Computed values

With rev-vdW-DF2, we obtain for ZrHfSe$_3$Te in P3m1, No. 156 (+0.5% (0001) biaxial strain) a density of states within about 0.2 eV of the Fermi level of 0.197 states/eV per atom.
Calculations on trigonal ZrLi$_2$F$_6$ (-0.5% (0001) biaxial strain) with GGA-PBEsol yield a strain normal to the (0001) plane of 0.375 %.
With GGA-PBE, we obtain for NbCrCSi in R3m, No. 160 (4.5 GPa) a net moment of 0.12 μB per atom.
Calculations on Ir$_2$GeSi in P2$_1$, No. 4 with GGA-PBE yield a volume of 14.2 Å³ per atom.
With PBE0@PBE, we obtain for Ge4SSe2Te in Pm (-2% biaxial strain in the (001) plane) a calculated smallest direct gap of 1.650 eV.
Calculations on AlSb in F-43m (+1% biaxial strain in the (001) plane) with GGA-PBE (remark: doubtful) yield a mean electron mass of 0.16 electron masses. When unstrained AlSb (F-43m) is measured, the electron mass is 0.3 m_e (approximate).
With GGA-PBE, we obtain for W5GeSi9 in Fmm2 (remark: doubtful: the average over energy may be far from the value at the Fermi level itself, and can even change the other way) a density of states within about 0.4 eV of the Fermi level of 0.149 states/eV per atom.
With LDA, we obtain for InGa3N3Sb in P3m1 (-2.4% biaxial strain in the (0001) plane) a volume of 14.5 Å³ per atom.
With PET-OMat-S (machine-learned potential), we obtain for Zn$_4$RbAs$_3$ in P4/mmm, No. 123 (-1.5% (001) biaxial strain) a volume of 23.2 Å³ per atom. Experimentally, unstrained Zn4RbAs3 (P4/mmm) has a volume of 22.52 Å³/atom (200 K, diffraction).
Calculations on NbTa$_3$Se$_{16}$I$_2$ in F222, No. 22 with GGA-PBEsol yield a volume of 25.8 Å³ per atom.
With r²SCAN, we obtain for weberite-type InNiAg$_2$F$_7$ a largest spin moment on one atom of 1.760 μB.
With GGA-PBEsol, we obtain for spinel Al$_2$CdS$_4$ in Fd$\bar{3}$m, No. 227 a density of 3.631 g/cm³, a mean distance to the nearest neighbour of 2.433 Å, a lattice constant a of 10.25 Å and a mean distance from the Al site to its 6 nearest neighbours of 2.426 Å. As measured, it has a density of 3.65 g/cm³ (spinel, high-pressure phase, made at 4.5 GPa and 400 C, X-ray density) and a = 10.24 Å (spinel, metastable high-pressure phase).
Calculations on CuPt-type GaInP$_2$ with GW (G₀W₀@PBE) yield a calculated smallest direct gap of 1.462 eV. In experiments on GaInP2 (R3m), the band gap is 1.8 eV (CuPt-ordered, 298 K, approximate, spontaneously ordered sample).
With PET-OMat-S (machine-learned potential), we obtain for Y3Sc3AlN7 in R3m a bulk modulus of 174 GPa.
Calculations on HfGe$_3$O$_8$ in P$\bar{4}$2m, No. 111 with HSE yield a calculated band gap of 3.51 eV.
Calculations on Co$_2$ZnTe$_4$ in Fd$\bar{3}$m, No. 227 with SCAN (remark: doubtful: it includes the strain energy of another functional's geometry) yield an energy of formation of -0.22 eV per atom.
With GGA-PBEsol, we obtain for InSc$_4$YN$_6$ in C2/m, No. 12 (+0.8% (001) biaxial strain) (remark: doubtful) a mean electron mass of 0.32 electron masses.
Calculations on elpasolite LaLiCs$_2$I$_6$ with GGA-PBEsol yield a Poisson's ratio (Hill average) of 0.292, a longitudinal speed of sound in a polycrystal of 2.356 km/s, a transverse speed of sound in a polycrystal of 1.277 km/s and an elastic Debye temperature of 120.9 K.
With GGA-PBEsol, we obtain for VGaMg$_2$P$_4$ in I$\bar{4}$, No. 82 (+2% (100) biaxial strain) a volume of 22.0 Å³ per atom.
With HSE06@PBE, we obtain for 2H-WTe$_2$ a calculated band gap of 1.18 eV. Experiment gives WTe2 (1T', 6-layer polytype) a band gap of 0.06 eV (quantum spin Hall monolayer on bilayer graphene/6H-SiC, scanning tunneling spectroscopy).
With HSE, we obtain for ilmenite-type SnMnO$_3$ in R$\bar{3}$, No. 148 (-1.5% (0001) biaxial strain) a calculated band gap of 2.22 eV.
With TPSS, we obtain for InAl5N6 in P3m1 (on the lattice of InGa5N6) a calculated band gap of 1.11 eV.
Calculations on AlGaO$_3$ in Pmn2$_1$, No. 31 (+0.5% (001) biaxial strain) with HSE06@PBE yield a calculated smallest direct gap of 4.323 eV. Experiment gives AlGaO3 (alloy, R-3c) a band gap of 6.45 eV (film, XPS energy-loss onset).
Calculations on TiZrSrBaO$_6$ in I$\bar{4}$, No. 82 with GGA-PBEsol yield a mean electron mass of 0.65 electron masses.